Simulation summary

Within DFT (r2SCAN), Cu3AsS4 in P-43m is found to have a length of lattice vector a of 5.261 angstrom, a theoretical density of 4.491 g/cm3, a mean nearest-neighbour distance of 2.274 angstrom and an average distance between S and its 4 nearest neighbours of 2.278 angstrom. As measured, Cu3AsS4 (orthorhombic, Pmn21) has a density of 4.37 g/cm³ (experimental).

Within CHGNet 0.3.0 (machine-learned potential), silver thiophosphate in Pmn2$_{1}$ (under biaxial strain of +0.5% in the (001) plane) (remark: without LO-TO splitting) is found to have a highest optical phonon frequency at Γ of 390 cm-1.

Within DFT (PBEsol), Ti2Ni2Si in Immm is found to have a mean density of states in a window of roughly ±0.2 eV centred on E$_{F}$ of 0.987 states/eV per atom, a Voigt–Reuss–Hill shear modulus of 60.75 GPa, an E$_{Hill}$ of 164.0 GPa, a direction-averaged ω$_{p}$ of 3.824 eV, an orientationally averaged ρλ figure of merit of 9.859 10⁻¹⁶ Ω m² and a Poisson's ratio ν$_{H}$ in the Hill approximation of 0.349.

CaY$_{2}$O$_{4}$ in Fd$\bar{3}$m was studied in MS0, where its mean atomic volume equals 15.9 A^3/atom.

Hf$_{2}$Ti$_{3}$MoN$_{6}$ in P$\bar{3}$m1 was studied in BEEF-vdW, where its mean density of states in a window of roughly ±0.4 eV centred on E$_{F}$ equals 0.518 states/eV per atom.

Within BEEF-vdW, Zr$_{2}$Al in Amm2 is found to have a mean atomic volume of 21.2 A^3/atom.

Y$_{2}$PdGa in Amm2 was studied in vdW-DF, where its mean density of states in a window of roughly ±0.2 eV centred on E$_{F}$ equals 0.863 states/eV per atom and its mean Fermi speed equals 2.728 10⁵ m/s.

Within PET-OMat-S (machine-learned potential), KCP in Cc (remark: doubtful: it relaxed to a cell whose proportions differ from the given one's by over 8%) is found to have a bulk modulus K of 7 GPa.

Within LAK, In$_{3}$Ir$_{2}$Ag in P4/mmm is found to have a mean atomic volume of 19.1 A^3/atom.

InS in R-3m (+3% shear strain between [11-20] and [0001]) was studied in HSE06+D3 (remark: without LO-TO splitting), where its highest optical phonon frequency at Γ equals 299 cm-1. As measured, unstrained InS (Pnnm) has a highest zone-centre phonon of 317.6 cm⁻¹ (single crystal, 300 K, Raman scattering).

Within DFT (r2SCAN), ordered MnSe$_{0.125}$Te$_{0.875}$ in P3m1 (remark: not the ground state) is found to have a frequency of the lowest Γ-point optical mode (negative values denote imaginary frequencies) of 16.40 cm-1.

Within DFT (PBEsol), HfTiSi2O8 in C222 (-1.5% uniaxial strain along [010]) is found to have an elastic strain energy of 1.630 meV per atom and a uniaxial stress (tension positive) of -3.251 GPa.

Within r2SCAN+D3(BJ)-ATM, GeBiTe$_{3}$ in R$\bar{3}$ is found to have an E$_{f}$ of -0.19 eV atom⁻¹.

Mg3SnO in Pm-3m was studied in r2SCAN0, where its mean atomic volume equals 16.2 A^3/atom.

LiYPdSi in F$\bar{4}$3m was studied in PBEsol+DMFT, where its calculated bandgap equals 0.42 eV.

TiIrAgCu in F$\bar{4}$3m was studied in hybrid DFT (HSE06), where its frequency of the lowest Γ-point optical mode (negative values denote imaginary frequencies) equals 126.2 cm-1.

Within DFT (r2SCAN), TaZrCrRu in P4mm is found to have a length of lattice vector a of 3.164 angstrom, a cell parameter along the c axis of 6.464 angstrom, a theoretical density of 10.92 g/cm3 and a mean nearest-neighbour distance of 2.729 angstrom.

Within DD-r2SCANH, BaGeAs$_{2}$O$_{8}$ in C2/m is found to have a calculated minimum direct band gap of 6.867 eV.

Within HISS, CaCuIn$_{2}$ in Cmcm (P = 2 GPa) is found to have a mean atomic volume of 21.7 A^3/atom. When CaCuIn2 (Cmcm) at ambient pressure is measured, the volume is 22.09 Å³/atom (diffraction).

Ti3GeO8 in C222 was studied in DFT (r2SCAN), where its average distance between Ge and its 6 nearest neighbours equals 1.895 angstrom.

MgSiAsP in I2$_{1}$2$_{1}$2$_{1}$ was studied in MACE-MPA-0 (machine-learned potential), where its Voigt–Reuss–Hill shear modulus equals 26.95 GPa, its E$_{Hill}$ equals 72.29 GPa, its Poisson's ratio ν$_{H}$ in the Hill approximation equals 0.341, its longitudinal wave velocity of the polycrystalline aggregate equals 6.187 km/s, its v$_{t}$ (polycrystal) equals 3.037 km/s and its Θ$_{D}$ (elastic) equals 359.7 K.

SrPtMg$_{2}$Si in I4mm was studied in PET-OMAD-S (machine-learned potential), where its C$_{44}$ equals 27.38 GPa, its Poisson's ratio ν$_{H}$ in the Hill approximation equals 0.302, its longitudinal wave velocity of the polycrystalline aggregate equals 4.239 km/s, its v$_{t}$ (polycrystal) equals 2.256 km/s and its Θ$_{D}$ (elastic) equals 268.9 K.

Ti2InS in R3m was studied in SevenNet-l3i5 (machine-learned potential), where its frequency of the lowest Γ-point optical mode (negative values denote imaginary frequencies) equals 71.52 cm-1.

stannite Ag$_{2}$CdSnSe$_{4}$ was studied in DFT (PBEsol), where its mean atomic volume equals 27.2 A^3/atom.

Within DFT (PBEsol), CaZrO3 in R-3 is found to have an E$_{f}$ of -3.37 eV atom⁻¹. In the lab, CaZrO3 (Pnma) shows a formation enthalpy of -1776 kJ/mol (powder, 298.15 K, hydrofluoric acid solution calorimetry).

Within DFT (PBEsol), RbCdP in P4/nmm is found to have a mean atomic volume of 26.7 A^3/atom.

SrPtSe$_{6}$ in P$\bar{1}$ was studied in hybrid DFT (HSE06), where its calculated minimum direct band gap equals 1.459 eV.

Hf$_{3}$RuN$_{4}$ in Cmmm (keeping the Hf$_{3}$TiN$_{4}$ lattice) was studied in hybrid DFT (HSE06), where its mean density of states in a window of roughly ±0.2 eV centred on E$_{F}$ equals 0.339 states/eV per atom.

Within DFT (r2SCAN), MgZrIrIn in F$\bar{4}$3m (remark: without LO-TO splitting) is found to have a highest optical phonon frequency at Γ of 293 cm-1.

ordered Ga$_{0.5}$Al$_{0.5}$N in Cm was studied in mTASK, where its calculated bandgap equals 4.22 eV.

Within DFT (r2SCAN), Sn$_{3}$SiGe$_{3}$C$_{3}$ in Cm is found to have a theoretical density of 6.020 g/cm3, a mean nearest-neighbour distance of 2.149 angstrom, a length of lattice vector a of 20.75 angstrom, a lattice parameter b of 3.398 angstrom, a cell parameter along the c axis of 5.139 angstrom and a lattice parameter β (conventional cell) of 103.7 deg.

NbRuIrMo in Pmmm was studied in DFT-LDA (remark: doubtful: it includes the strain energy of another functional's geometry), where its E$_{f}$ equals -0.21 eV atom⁻¹.